First-principles data

Compound & Symmetry & Case & measured & Method & Remark & Magnetic moment [μB/atom] \\
\hline
KTiTe2 & R3m & - & - & LDA & - & 0.0 \\
NaUO3 & Pm-3m & - & - & r2SCAN & - & 0.2 \\
Cu2Co8In5Ga & I4/mmm, No. 139 & - & - & mBEEF & - & 0.7 \\
UCoP2 & P4/nmm, No. 129 & +3% uniaxial deformation along [001] & - & PBEsol & doubtful & 0.5 \\
Ni5Co2Sn & I4/mmm, No. 139 & at 10 GPa & - & HSE06 & - & 0.9 \\
IrMn7 & Fm-3m, No. 225 & - & - & PBEsol & doubtful & 0.0 \\
L21 FeCo2Ge & - & - & saturation moment per atom 1.48 μB (Heusler) & r2SCAN & - & 1.5 \\
Ta3W2Co & Cmmm, No. 65 & - & - & BEEF-vdW & - & 0.2 \\
LaCuF6 & R-3m, No. 166 & same cell size and shape as AcCuF6 & - & r2SCANh & - & 0.2 \\
CoAg7 & I4/mmm, No. 139 & - & - & PBEsol & - & 0.0 \\
VPt3 & P6_3/mmc, No. 194 & spins antiparallel between neighbouring (0001) planes & VPt3 (Cu3Au type, Pm-3m): saturation moment per atom 0.0253 μB (atomically ordered) & r2SCAN+rVV10 & - & 0.0 \\
Sc5MnPd4 & P4/mmm, No. 123 & - & - & r2SCAN+SOC & - & 0.3 \\
Ba2CoOsO6 & P4/mmm, No. 123 & P4/mmm ordering, 67% unlike pairs & - & HSE06 & - & 0.7 \\
BaMnSb & P4/nmm & - & - & HSE06 & not the ground state & 1.4 \\
PtFeP2 & P2_1/m, No. 11 & - & - & r2SCAN & - & 0.1 \\
Pb2MnO3 & P-3m1, No. 164 & same cell size and shape as Ba2MnO3 & - & HSE06 & - & 0.8 \\
RhCo2Cu2Al & Imm2, No. 44 & - & - & LDA & - & 0.4 \\
Zr3VSe8 & R-3m, No. 166 & - & - & rVV10 & - & 0.1 \\
MnCo2Ge & Fm-3m, No. 225 & -2% (111) biaxial strain & MnCo2Ge (Fm-3m): net moment 1.25 μB/atom (at 5 K, by SQUID magnetometry, on a polycrystal) & LDA & - & 1.3 \\
MnFe11Co4Pd2Ni2 & I4mm, No. 107 & - & - & PBEsol & - & 2.0 \\
Fe5B2Pb & I4/mcm, No. 140 & - & - & r2SCAN & - & 1.4 \\
CaCo2As2 & I4/mmm, No. 139 & - & - & PBEsol+SOC & - & 0.2 \\
URh2Ge2 & I4/mmm, No. 139 & +2.4% uniaxial deformation along [100] & - & PBEsol+SOC & - & 0.0 \\
NbCo2Si & Fm-3m & - & - & LDA & - & 0.4 \\